DFT results

mercury platinum chloride HgPtCl6 (C2/m, #12), [001] axis strained by +3%, remaining dimensions unchanged by HSE06+D3 (remark: without LO-TO splitting) → highest zone-center phonon 343 cm-1
gallium antimonate (C2/m, #12) by SevenNet-l3i5 (machine-learned potential) (remark: without LO-TO splitting) → highest zone-center phonon 875 cm-1
Y2PtCu (Fm-3m) by PET-OMAD-S (machine-learned potential) (remark: without LO-TO splitting) → highest zone-center phonon 182 cm-1
lithium indium gallium sulfide Li2InGaS4 (I-4, #82) by MACE-MPA-0 (machine-learned potential) (remark: without LO-TO splitting) → highest zone-center phonon 369 cm-1
LaCoSn5 intermetallic (P4/mmm, #123) by PBEsol (remark: without LO-TO splitting) → highest zone-center phonon 170 cm-1
Ti3Cu intermetallic (Pm-3n, #223) by BEEF-vdW (remark: without LO-TO splitting) → highest zone-center phonon 300 cm-1
silver actinium lead selenide AgAcPb2Se4 (I4/mmm, #139) by PBEsol (remark: without LO-TO splitting) → highest zone-center phonon 163 cm-1
Bi2H2ClI3 (P3m1, #156) by PET-OMat-S+D3(BJ) (machine-learned potential) (remark: without LO-TO splitting) → highest zone-center phonon 745 cm-1
mercury gallium selenide HgGaSe2 (R-3m, #166) by PET-OMAD-S (machine-learned potential) (remark: without LO-TO splitting) → highest zone-center phonon 177 cm-1
Co2FeAl intermetallic (P4/mmm, #123) by PBEsol (remark: without LO-TO splitting) → highest zone-center phonon 380 cm-1
InNbO4 (F-43m) by r2SCAN (remark: without LO-TO splitting) → highest zone-center phonon 991 cm-1 [experiment: InNbO4 (P2/c): highest zone-centre phonon 817 cm⁻¹ (powder, Raman spectroscopy)]
Lu2PdAg intermetallic (P4/mmm, #123), [110] axis strained uniaxially by +0.5% by r2SCAN (remark: without LO-TO splitting) → highest zone-center phonon 127 cm-1
ZrTa2W3 intermetallic (P4/mmm, #123) by SevenNet-0 (machine-learned potential) (remark: without LO-TO splitting) → highest zone-center phonon 179 cm-1
ordered Mg0.5Zn0.5Zr2 (P4/mmm, #123) by PBEsol (remark: without LO-TO splitting) → highest zone-center phonon 225 cm-1
beryllium zinc sulfide BeZn5S6 (P3m1, #156) by PET-MAD-S 1.6 (machine-learned potential) (remark: without LO-TO splitting) → highest zone-center phonon 612 cm-1
SnPbGe3Si3 (Pm, #6), (001) biaxial strain, ε_∥ = +1.6%, ε_⊥ = 0 by GFN1-xTB (tight binding) (remark: without LO-TO splitting) → highest zone-center phonon 311 cm-1